First-principles data

When InAuPdSn (P3m1) is calculated with GGA-PBEsol, the lattice constant a is 4.169 Å, the lattice constant c is 5.522 Å, the density is 10.73 g/cm³, the mean distance to the nearest neighbour is 2.735 Å and the shortest distance between two atoms is 2.720 Å. We ran GGA-PBEsol on GeN4Si2 (P2_1/m, No. 11) and found that its lattice constant a is 7.744 Å, its lattice constant b is 2.966 Å, its lattice constant c is 7.775 Å, its density is 3.954 g/cm³, its mean distance to the nearest neighbour is 1.749 Å and its β of the conventional cell is 119.6 °. We ran GGA-PBE on Ga on the Si site (GaSi) (next to 1 Ge and 3 Si) in CGeSi2 (P3m1, No. 156) (5.56% Ga) and found that its lattice constant a is 3.518 Å, its lattice constant c is 6.002 Å, its mean distance from the doped site to its 4 nearest neighbours is 2.340 Å and its change in volume per atom is -0.083 %. We ran GGA-PBE on Cl on the O site (ClO) (site 1 of 4) in ordered Mg0.25Zn0.75O (P3m1, No. 156) (1 in 16) and found that its lattice constant a is 3.341 Å, its lattice constant c is 10.66 Å, its mean distance from the doped site to its 4 nearest neighbours is 2.431 Å and its change in volume per atom is 4.348 %. When Na on the Li site (NaLi) in CLi (Immm, No. 71) (1 in 16) is calculated with GGA-PBEsol, the lattice constant a is 3.644 Å, the lattice constant b is 4.858 Å, the lattice constant c is 5.441 Å, the mean distance from the doped site to its 7 nearest neighbours is 2.502 Å and the change in volume per atom is 3.383 %. When Y on the Zn site (YZn) in ordered Cd0.5Zn0.5O (P3m1, No. 156) (1 in 9) is calculated with GGA-PBEsol, the lattice constant a is 3.412 Å, the lattice constant c is 5.669 Å, the mean distance from the doped site to its 4 nearest neighbours is 2.154 Å and the change in volume per atom is 2.569 %. We ran r²SCAN on S2SeZn3 (P3m1, No. 156) and found that its lattice constant a is 3.874 Å and its lattice constant c is 18.99 Å. In experiments on BaPb (Cmcm), a = 5.29, b = 12.6, c = 4.78 Å (on the paper's own axes). We ran GGA-PBEsol on BaPb (Cmcm) and found that its lattice constant a is 5.299 Å, its lattice constant b is 12.68 Å, its lattice constant c is 4.801 Å, its density is 7.094 g/cm³, its mean distance to the nearest neighbour is 3.376 Å and its shortest distance between two atoms is 3.107 Å. We ran GGA-PBE on Ta on the vanadium site (Ta_V) in Heusler Co2SnV (1 in 8) and found that its lattice constant a is 6.039 Å, its mean distance from the doped site to its 8 nearest neighbours is 2.610 Å and its change in volume per atom is 1.144 %. When RuTi (Pm-3m) is measured, a = 3.06 Å. We ran DFT-LDA on RuTi (Pm-3m, No. 221) and found that its lattice constant a is 3.022 Å, its density is 8.965 g/cm³, its mean distance to the nearest neighbour is 2.617 Å and its shortest distance between two atoms is 2.617 Å. When CrFeO3 (R32) is calculated with GGA-PBEsol, the lattice constant a is 4.942 Å and the lattice constant c is 13.49 Å. When CCr4Mo4N7 (P3m1, No. 156) is calculated with GGA-PBE (remark: doubtful), the lattice constant a is 2.784 Å and the lattice constant c is 21.79 Å.